Simulation summary

ordered Hf₀.₅Zr₀.₅S₂ in P2/m, Cl_S center (next to 1 Hf and 2 Zr), under +2% of biaxial strain in the (100) plane ({0001} on the underlying hexagonal axes), 1 in 16
functional: r²SCAN+rVV10
computed width of the largest electronic gap close to E_F: 1.314 eV
computed energy of the lowest unoccupied state relative to the highest occupied state: 0.000 eV

Ag₂BaO₂ in I4₁/amd
functional: r²SCAN+rVV10
computed width of the largest electronic gap close to E_F: 2.146 eV
computed energy of the lowest unoccupied state relative to the highest occupied state: 2.146 eV

cubic potassium fluorosilicate
functional: PBE0
computed width of the largest electronic gap close to E_F: 10.71 eV
computed energy of the lowest unoccupied state relative to the highest occupied state: 10.71 eV
observed: optical gap 9.6 eV (powder, 7.3 K, exciton peak in synchrotron VUV luminescence excitation spectrum)

SrHfC3N6 in R3
functional: HSE06@PBE
computed width of the largest electronic gap close to E_F: 4.975 eV
computed energy of the lowest unoccupied state relative to the highest occupied state: 4.975 eV

CdTe (cadmium telluride), Cu_Cd center, 1 in 16
functional: DFT-PBEsol
computed width of the largest electronic gap close to E_F: 0.596 eV
computed energy of the lowest unoccupied state relative to the highest occupied state: 0.000 eV
observed: undoped CdTe (zincblende, F-43m): band gap 1.43 eV (298 K)

Ca₆O₄SeS in P-3m1, V_O (q = 0) center (site 2 of 2), 36-atom cell
functional: DFT-PBEsol
computed width of the largest electronic gap close to E_F: 0.509 eV
computed energy of the lowest unoccupied state relative to the highest occupied state: 0.509 eV

Ga3AlP4 in Amm2
functional: PBE+D3(BJ)
computed width of the largest electronic gap close to E_F: 1.548 eV
computed energy of the lowest unoccupied state relative to the highest occupied state: 1.548 eV

ordered Ge₀.₅Si₀.₅O₂ in Cmmm, Ag_Si center, 1 in 4
functional: PBE+D3(BJ)
computed width of the largest electronic gap close to E_F: 1.168 eV
computed energy of the lowest unoccupied state relative to the highest occupied state: 0.000 eV

MoWSSe₃ in P3m1, V_S (q = 0) center, 24-atom cell
functional: DFT (LDA)
computed width of the largest electronic gap close to E_F: 0.417 eV
computed energy of the lowest unoccupied state relative to the highest occupied state: 0.417 eV

GaAs (gallium(III) arsenide) in P3m1
functional: DFT-HSE06
computed width of the largest electronic gap close to E_F: 1.091 eV
computed energy of the lowest unoccupied state relative to the highest occupied state: 1.091 eV
observed: GaAs (zincblende, F-43m): band gap 1.42 eV (300 K, spectroscopic ellipsometry)

chalcopyrite AGSe
functional: DFT-r2SCAN
computed width of the largest electronic gap close to E_F: 0.596 eV
computed energy of the lowest unoccupied state relative to the highest occupied state: 0.596 eV
observed: band gap 1.81 eV (298 K, direct)

stishovite (SiO2) in P42/mnm
functional: DFT-HSE06
computed width of the largest electronic gap close to E_F: 7.110 eV
computed energy of the lowest unoccupied state relative to the highest occupied state: 7.110 eV
observed: optical gap 8.75 eV (single crystal, 290 K, optical absorption threshold)